First-principles data

DFT-PBEsol run on CdSSe₂Zn₂(112̄0) surface (space group #156), 6.0 Å film finished: E_surf = 0.44 J/m²
HSE06@PBE run on CdHgS2 (space group Pmn21) finished: calculated VBM–CBM gap = 1.16 eV
PET-OMat-S (machine-learned potential) run on Ge₃Si₈Sn (space group #156), Al-for-Si substitution (site 4 of 8), 1 in 24 finished: energy of substitution = 0.32 eV
DFT-PBE run on Na2ReI6 (space group R-3) finished: harmonic mean of the directional hole effective masses = 2.079 mₑ, max. atomic spin moment m_s = 2.703 Bohr magnetons
DFT-PBE run on Ru2GeSi (space group P21), (100) surface, 9.6 Å film finished: E_surf = 1.77 J/m²
EAM (force field) run on L12-ordered CoPd₃(111) surface, 4.5 Å film finished: E_surf = 1.59 J/m²
SevenNet-0 (machine-learned potential) run on Hf3ZrNb2N6 (space group P3m1), neutral Hf vacancy (site 1 of 3), 36-atom cell, from the pure elements finished: energy of formation = 2.32 eV
DFT-PBEsol run on CrMo₂N₄Nb (space group #187), Mn-for-Cr substitution, 1 in 4 (remark: doubtful) finished: density of states within about 0.4 eV of the Fermi energy = 0.522 states/eV per atom
WC run on AlRe₃ (space group #63), Ga-for-Al substitution, 1 in 6 finished: density of states within about 0.4 eV of the Fermi energy = 0.645 states/eV per atom
PBE+D3(BJ) run on Bi3SbTe6 (space group Pm) finished: mean layer spacing = 10.17 angstrom
DFT-r2SCAN run on PtS₂Se₂Zr, I-for-S substitution (next to 1 Pt and 2 Zr) in a sheet, 8.33% I (remark: doubtful) finished: electron affinity (EA) = 5.35 eV
DFT-PBE run on GeN₂OSi (space group #9) finished: calculated VBM–CBM gap = 3.66 eV
PBE+D3(BJ) run on GaInSSe (space group #156) finished: calculated smallest direct gap = 0.689 eV
PET-OMAD-S (machine-learned potential) run on Al₂GaInSb₄ (space group #111) finished: polycrystalline longitudinal sound velocity = 4.099 km/s, transverse elastic wave velocity in the polycrystal = 2.295 km/s, elastic Debye temperature θ_D = 244.2 K
DFT-HSE06 run on ClK, (001) slab, about 12 Å thick, with Au for the outermost K finished: calculated smallest direct gap = 2.804 eV
DFT-PBEsol run on MnGaGe (space group P4/nmm), (100) surface, 3.9 Å film finished: vacuum work function = 4.36 eV
TPSS run on P2-NaCoO2 (space group P63/mmc), neutral Na vacancy, 32-atom cell finished: total magnetic moment per cell = 1 Bohr magnetons, max. atomic spin moment m_s = 0.116 Bohr magnetons
DFT-PBE run on CoGa₈Lu₂ (space group #123), Al-for-Ga substitution (site 1 of 3), 6.25% Al finished: density of states within about 0.4 eV of the Fermi energy = 0.349 states/eV per atom
DFT-PBE run on HfTaV₄ (space group #166) finished: lattice parameter a = 5.075 angstrom, c = 25.39 angstrom, mass density = 9.909 g/cm3, mean nearest-neighbour distance = 2.665 angstrom, average distance between Ta and its 16 nearest neighbours = 2.993 angstrom
PBE+D3(BJ) run on Sb2Te3 (space group R-3m), sheet, 3 layers finished: ionisation energy = 4.57 eV
SevenNet-l3i5 (machine-learned potential) run on Hf₃N₄Nb (space group #221) finished: V/N = 11.5 A^3/atom
DFT-PBE run on Zr3O (space group R-3c), neutral O vacancy, 32-atom cell, O-rich finished: energy of formation = 5.59 eV
DFT-PBE run on TiMoNH (space group R3m), (11-20) surface, 8.9 Å film finished: E_surf = 2.29 J/m²
DFT (LDA) run on AlGaO₃(0001) surface (space group #148), 17.7 Å film finished: calculated VBM–CBM gap = 3.73 eV [experiment: AlGaO3 (alloy, R-3c): band gap = 6.45 eV (film, XPS energy-loss onset)]